Calculated properties

[GLLB-SC] GeSi4C7 (space group P-6, #174): electron effective mass = 0.15 m0
[HSE06@PBE] GeSi5N8 (space group Pm), -1.6% biaxial strain in the (010) plane: calculated band gap = 5.46 eV
[DFT-PBEsol] CuZn4O5 (space group R3m, #160): ΔE_f = -1.26 eV atom⁻¹
[BLYP] Ta2NbWRu4 (space group P4mm, #99): density of electronic states g(E) within roughly 0.2 eV on either side of the Fermi level = 0.942 states/eV per atom
[optB88-vdW] ZnSnO2 (space group P4mm, #99): C11 = 86.11 GPa, C12 = 83.89 GPa, C13 = 5.54 GPa, C33 = 8.23 GPa, C44 = -8.56 GPa
[DFT-PBEsol] NbWSi4 (space group P2_1/m, #11), +2.4% biaxial strain in the (001) plane, other dimensions held: average nearest-neighbor distance = 2.630 Å, d_min(W–first shell) = 2.623 Å, longest W–neighbour distance in the first coordination sphere = 2.725 Å
[PET-OMat-S (machine-learned potential)] cubic Laves phase LaAl2: volume = 22.6 Å³/atom
[PET-OMat-S (machine-learned potential)] Nb2TiMoO8 (space group Pmmm, #47) (remark: doubtful: it relaxed to a cell whose proportions differ from the given one's by over 8%): Voigt–Reuss–Hill shear modulus = 73.87 GPa, E_VRH = 197.6 GPa
[GFN1-xTB (tight binding)] wurtzite SiC, +1.6% biaxial strain in the (10-10) plane: electron effective mass = 0.56 m0 [experiment: unstrained SiC (phase not stated): electron mass 0.6 m_e (mean value)]
[LDA (VWN)] Zr4WC5 (space group R-3m, #166), -1% biaxial strain in the (0001) plane: density of electronic states g(E) within roughly 0.2 eV on either side of the Fermi level = 0.241 states/eV per atom
[PET-OMat-S (machine-learned potential)] α-Ta5Si3 (space group I4/mcm), +0.8% biaxial strain in the (001) plane: total energy per atom referenced to zero strain = 2.514 meV atom⁻¹, mean biaxial stress (tension positive) = 3.159 GPa
[DFT-PBEsol] Hg3Sb2 (space group Pn-3m): volume = 30.8 Å³/atom
[DFT-PBEsol] Fe2CoPd (space group P4/mmm), +1.5% shear strain between [100] and [001]: average nearest-neighbor distance = 2.542 Å, d_min(Pd–first shell) = 2.542 Å, longest Pd–neighbour distance in the first coordination sphere = 2.602 Å
[MACE-MPA-0 (machine-learned potential)] MnNbP2 (space group P-3m1, #164): C44 = 165.3 GPa, Hill-averaged Poisson ratio = 0.241, longitudinal wave velocity of the polycrystalline aggregate = 6.660 km/s, isotropic aggregate V_S = 3.889 km/s, elastic-constant Debye temperature T_D = 529.8 K
[DFT-PBEsol] cubic K2SnBr6 (space group Fm-3m), -0.75% biaxial strain in the (001) plane: volume = 32.1 Å³/atom
[PW91] beta-CoAl, at 6 GPa: density of electronic states g(E) within roughly 0.2 eV on either side of the Fermi level = 0.399 states/eV per atom, mean carrier speed at the Fermi energy = 2.934 10⁵ m/s, direction-averaged Drude plasma frequency = 4.016 eV, (ρλ)_avg over directions = 17.17 10⁻¹⁶ Ω m²
[DFT-PBEsol] ZnIn2O4 (space group Pnma), at 3 GPa: volume = 12.5 Å³/atom
[MACE-MPA-0 (machine-learned potential)] Ga4N2PAs (space group P3m1, #156), +2.25% uniaxial strain along [0001]: volume = 16.9 Å³/atom
[DFT-PBE] SrSnS3 (space group R3m, #160): unit cell dimension a = 4.075 Å, cell parameter along the c axis = 25.79 Å, ρ = 4.064 g/cm3, average nearest-neighbor distance = 2.766 Å
[DFT-PBE] Au3NbSe4 (space group P-43m) (remark: doubtful): direction-averaged optical dielectric constant = 8.454
[DFT-PBEsol] VAlO3 (space group R-3, #148), -1.5% biaxial strain in the (0001) plane: calculated band gap = 0.00 eV
[DFT-PBEsol] Mg2CdO3 (space group Immm, #71), +1.5% biaxial strain in the (001) plane: reciprocal of the direction-averaged inverse hole effective mass = 1.162 m0, total energy per atom referenced to zero strain = 4.194 meV atom⁻¹, mean biaxial stress (tension positive) = 4.339 GPa
[PET-MAD-S 1.6 (machine-learned potential)] Mg5Se4Te (space group I-4m2): ΔE_f = -1.38 eV atom⁻¹
[DFT-PBE] MgCNi3 (space group Pm-3m, #221), -1.6% uniaxial strain along [001]: ρ = 6.380 g/cm3, average nearest-neighbor distance = 2.056 Å, d_min(Ni–first shell) = 1.879 Å, longest Ni–neighbour distance in the first coordination sphere = 1.918 Å, mean transverse strain ε_trans = 0.407 %
[CHGNet 0.3.0 (machine-learned potential)] rutile GeO2 (space group P42/mnm), -1% biaxial strain in the (001) plane: volume = 9.6 Å³/atom [experiment: unstrained GeO2 (P42/mnm): volume 9.26 Å³/atom (diffraction)]
[DFT-PBEsol] corundum-type Mg4Ta2O9, +3% biaxial strain in the (11-20) plane: total energy per atom referenced to zero strain = 15.49 meV atom⁻¹, mean biaxial stress (tension positive) = 7.783 GPa
[DFT-PBE] ZrS2, 2D form, +1.5% uniaxial strain along a shortest lattice vector (remark: without LO-TO splitting): top zone-centre optical mode = 329 cm-1
[DFT-PBEsol] MgZnO2 (space group R-3m), -2% uniaxial strain along [0001]: volume = 9.4 Å³/atom
[DFT (LDA)] InNbCGe (space group R3m, #160), on the lattice of GaNbCGe: density of electronic states g(E) within roughly 0.2 eV on either side of the Fermi level = 0.463 states/eV per atom, mean carrier speed at the Fermi energy = 5.731 10⁵ m/s
[MS2] CsO3Cl (space group Pmn2_1, #31): electron effective mass = 1.46 m0
[PET-OMat-S (machine-learned potential)] Lu3Sc5Se (space group P-62m, #189): volume = 24.8 Å³/atom
[DFT-PBE] SrCu2N2 (space group P2/m, #10), +0.75% biaxial strain in the (010) plane: volume = 14.5 Å³/atom